{"compound": "GaScO3", "space_group": "P63/mmc", "method": "SevenNet-0 (machine-learned potential)", "volume per atom [Å³ per atom]": 11.3}
{"compound": "SnGe3S4", "space_group": "Cmmm", "method": "PBEsol", "unit-cell parameter a [angstrom]": 7.715, "cell length b [angstrom]": 10.89, "unit-cell parameter c [angstrom]": 3.844, "crystal density [g/cm³]": 4.780, "mean nearest-neighbour (NN) spacing [angstrom]": 2.687}
{"compound": "MnY2BaO5", "space_group": "Immm", "system": "uniaxial strain ∥ [100]: -0.8%", "method": "PBEsol", "distance from yttrium to the furthest atom in its first coordination sphere [angstrom]": 2.407}
{"compound": "CrPCl", "space_group": "P-6m2", "system": "at 2 GPa", "method": "r²SCAN+rVV10", "density of states within about 0.2 eV of the Fermi energy [states/eV per atom]": 0.768, "spin polarization near the Fermi level [%]": 85.42, "largest local spin magnetic moment μ_spin [Bohr magnetons]": 3.831}
{"compound": "Al2InP3", "space_group": "Pmm2", "method": "PBE+D3(BJ)", "calculated bandgap energy [eV]": 1.55}
{"compound": "GdLiOS", "space_group": "P4/nmm", "system": "under biaxial strain of +0.5% in the (001) plane", "method": "MACE-MPA-0 (machine-learned potential)", "volume per atom [Å³ per atom]": 16.5}
{"compound": "TaHfCN", "space_group": "P3m1", "system": "P3m1 configuration, 62% heteroatomic pairs", "method": "PBEsol", "volume per atom [Å³ per atom]": 11.5}
{"compound": "anatase titanium dioxide", "space_group": "I41/amd", "system": "under biaxial strain of -2% in the (110) plane", "method": "HSE06", "calculated minimum vertical band gap [eV]": 3.833, "experiment": "unstrained TiO2 (anatase, I41/amd): smallest direct gap = 3.5 eV"}
{"compound": "TaTiBa2O6", "space_group": "P4/mmm", "method": "LDA", "remark": "doubtful", "unit-cell parameter c [angstrom]": 8.007}
{"compound": "Sn3In", "space_group": "Fm-3m", "system": "uniaxial strain ∥ [111]: -0.8%", "method": "r²SCAN", "calculated bandgap energy [eV]": 0.00}
{"compound": "Hf7Ba2Se16", "space_group": "R-3", "method": "SevenNet-l3i5+D3(BJ) (machine-learned potential)", "isotropic shear modulus μ (Hill approximation) [GPa]": 24.81, "polycrystalline Young's modulus (Hill) [GPa]": 65.64, "elastic modulus C11 [GPa]": 98.84, "elastic modulus C12 [GPa]": 45.41, "elastic modulus C13 [GPa]": 45.32, "elastic modulus C33 [GPa]": 86.62}
{"compound": "ScZn2CuS4", "space_group": "I-42m", "method": "LAK", "average electron effective mass [m0]": 0.75}
{"compound": "tantalum disulfide (TaS2)", "system": "ultrathin sheet", "method": "PBE", "lowest optical-branch frequency at the BZ center (negative for an imaginary mode) [cm⁻¹]": 218.3}
{"compound": "CdHgZn2Te4", "space_group": "R3m", "system": "+2.25% biaxial strain in the (0001) plane", "method": "Stillinger-Weber (force field)", "E_strained − E_unstrained [meV per atom]": 8.645, "avg. in-plane stress (+ = tension) [GPa]": 1.954}
{"compound": "Zn2ScAl3O8", "space_group": "R-3m", "method": "SevenNet-0 (machine-learned potential)", "lowest optical-branch frequency at the BZ center (negative for an imaginary mode) [cm⁻¹]": 165.4}
{"compound": "PbK4O4", "space_group": "P-1", "system": "under 0.5 GPa pressure", "method": "PET-OMAD-S (machine-learned potential)", "volume per atom [Å³ per atom]": 20.4, "experiment": "PbK4O4 (P-1) at ambient pressure: volume = 20.79 Å³/atom (diffraction)"}
{"compound": "InGaSb2", "space_group": "P3m1", "method": "PET-OMAD-S+D3(BJ) (machine-learned potential)", "isotropic shear modulus μ (Hill approximation) [GPa]": 21.60, "polycrystalline Young's modulus (Hill) [GPa]": 56.44, "elastic modulus C11 [GPa]": 77.27, "elastic modulus C12 [GPa]": 36.04, "elastic modulus C13 [GPa]": 29.03, "elastic modulus C33 [GPa]": 95.85}
{"compound": "TiHf2S6", "space_group": "C2/m", "method": "LDA", "average electron effective mass [m0]": 0.65}
{"compound": "PbZnCd", "space_group": "P-6m2", "system": "under 8 GPa pressure", "method": "PBE", "crystal density [g/cm³]": 10.08, "mean nearest-neighbour (NN) spacing [angstrom]": 2.814, "average first-shell bond length around the Pb site [angstrom]": 3.056}
{"compound": "rutile ruthenium(IV) oxide", "method": "PBEsol", "density of states within about 0.2 eV of the Fermi energy [states/eV per atom]": 0.597}
{"compound": "Al2SeS", "space_group": "P3m1", "system": "under biaxial strain of +1.6% in the (0001) plane", "method": "PET-MAD-S 1.6+D3(BJ) (machine-learned potential)", "volume per atom [Å³ per atom]": 23.8}
{"compound": "PtPdS2", "space_group": "C2/m", "method": "PBE+D3(BJ)", "density of states within about 0.2 eV of the Fermi energy [states/eV per atom]": 0.546}
{"compound": "PZT 50/50 (Pb2ZrTiO6)", "space_group": "R3m", "system": "+1% biaxial strain in (0001), no Poisson relaxation", "method": "LDA", "calculated bandgap energy [eV]": 2.64}
{"compound": "Sn2BaPAs", "space_group": "P4mm", "system": "under 3 GPa pressure", "method": "PBEsol", "volume per atom [Å³ per atom]": 30.7}
{"compound": "ZrNbSi2O8", "space_group": "I-4m2", "system": "under biaxial strain of -1.5% in the (110) plane", "method": "PET-OMAD-S (machine-learned potential)", "E_strained − E_unstrained [meV per atom]": 4.509, "avg. in-plane stress (+ = tension) [GPa]": -4.571}
{"compound": "PbSiGe2", "space_group": "Pmm2", "system": "uniaxial strain ∥ [100]: +1.5%", "method": "PBE", "volume per atom [Å³ per atom]": 27.4}
{"compound": "Li6CSe", "space_group": "P-6m2", "method": "r²SCAN", "volume per atom [Å³ per atom]": 13.1}
{"compound": "NaCaP", "space_group": "P-62m", "method": "PET-OMAD-S+D3(BJ) (machine-learned potential)", "remark": "without LO-TO splitting", "top zone-centre optical mode [cm⁻¹]": 316}
{"compound": "FeRbCl3", "space_group": "P63/mmc", "method": "LDA", "net magnetization [μ_B/atom]": 0.80}
{"compound": "TiZr6N7", "space_group": "R-3m", "system": "under biaxial strain of +1.5% in the (0001) plane", "method": "PET-OMat-S (machine-learned potential)", "E_strained − E_unstrained [meV per atom]": 6.428, "avg. in-plane stress (+ = tension) [GPa]": 5.753}
{"compound": "Nb3TaN4", "space_group": "Pmm2", "method": "PBE", "volume per atom [Å³ per atom]": 10.9}
{"compound": "Nb4TaZrN6", "space_group": "P3m1", "system": "under 5 GPa pressure", "method": "PBE", "volume per atom [Å³ per atom]": 10.8}